DFT results

- CsKCdPb (Ama2): DFT (r2SCAN) volume 43 Å³ per atom
- Ga2SnGeP4 (Fmm2): rMS-RPBEl formation energy 0.0 eV per atom
- Ba2PbS3 (P-3m1): SevenNet-0 (machine-learned potential) formation energy -1.6 eV per atom
- Bi2Te3-type In2Te3 (R-3m), at 1 GPa: PBEsol+D3(BJ) density of states within about 0.2 eV of the Fermi level 0.284 states/eV per atom
- cubic CaSiO3 perovskite (Pm-3m): AM05 volume 9 Å³ per atom; vs observed: CaSiO3 (P-1): volume = 13.26 Å³/atom (diffraction)
- TiAg4GeSe2Te4 (Cm), on the lattice of Ag4SiGeSe2Te4: hybrid DFT (HSE06) calculated band gap 0.7 eV
- ScHfN (P-6m2), at 7.5 GPa: DFT (r2SCAN) lattice constant a 3.117 Å, lattice constant c 10.47 Å, density 8.952 g/cm³, mean distance to the nearest neighbour 2.342 Å, shortest distance from N to its first shell of neighbours 2.170 Å, longest distance from N to its first shell of neighbours 2.254 Å
- Ca-Ni-Au-Ga compound Ca2NiAu3Ga4 (P-4m2): DFT (PBEsol) formation energy -0.5 eV per atom
- CuNpAsO (P4/nmm): DFT (r2SCAN) density of states within about 0.2 eV of the Fermi level 0.827 states/eV per atom, spin polarisation near the Fermi level 87.95 %, largest spin moment on one atom 3.311 μB
- barium vanadium lead oxide BaV2PbO6 (P4/mmm): DFT (PBEsol) (remark: doubtful) formation energy -2.4 eV per atom
- Zn2MgK3Sb3O12 (C2): DFT (PBEsol) formation energy -1.6 eV per atom
- L12 InNi3, +5.4% shear strain between [110] and [001]: HISS (remark: doubtful) energy relative to the unstrained cell -192.3 meV/atom, shear stress 5.333 GPa
- Al3InAsSb3 (P3m1), on the lattice of GaAl3AsSb3: DFT (PBEsol) calculated band gap 0.4 eV
- CaTeO4 (I41/a): SevenNet-l3i5 (machine-learned potential) lowest optical phonon at the zone centre (negative if imaginary) 71.80 cm⁻¹
- manganese palladium phosphide MnPdP (P-62m): SevenNet-l3i5 (machine-learned potential) (remark: not the ground state) volume 14 Å³ per atom
- WSnS2Se2 (R3m): r²SCAN+rVV10 density of states within about 0.2 eV of the Fermi level 0.145 states/eV per atom
- barium germanide Ba4Ge (I4/m): r²SCAN+SOC density of states within about 0.2 eV of the Fermi level 0.916 states/eV per atom
- SnGe2STe2 (P-3m1): PET-MAD-S 1.6 (machine-learned potential) formation energy -0.1 eV per atom
- Bi2O2ClBr, 2D form, +2% biaxial strain in its plane: DFT (LDA) energy relative to the unstrained cell 7.691 meV/atom, mean in-plane stress, positive in tension 2.532 N/m
- NaCl-type NpS: LDA+SOC magnetic moment 1.3 μB per atom
- SiO2 (Cc): WC calculated band gap 6.2 eV; vs observed: SiO2 (amorphous, fused silica): band gap = 9.0 eV (298 K)
- thallium sodium sulfide Tl3NaS2 (P-4m2): PET-OMat-S (machine-learned potential) (remark: without LO-TO splitting) highest zone-center phonon 161 cm⁻¹
- lithium ytterbium copper phosphide LiYbCu2P2 (P-3m1): DFT (PBEsol) volume 14 Å³ per atom
- cuprite (Cu2O): DFT (r2SCAN) volume 13 Å³ per atom; vs observed: volume = 12.96 Å³/atom (diffraction)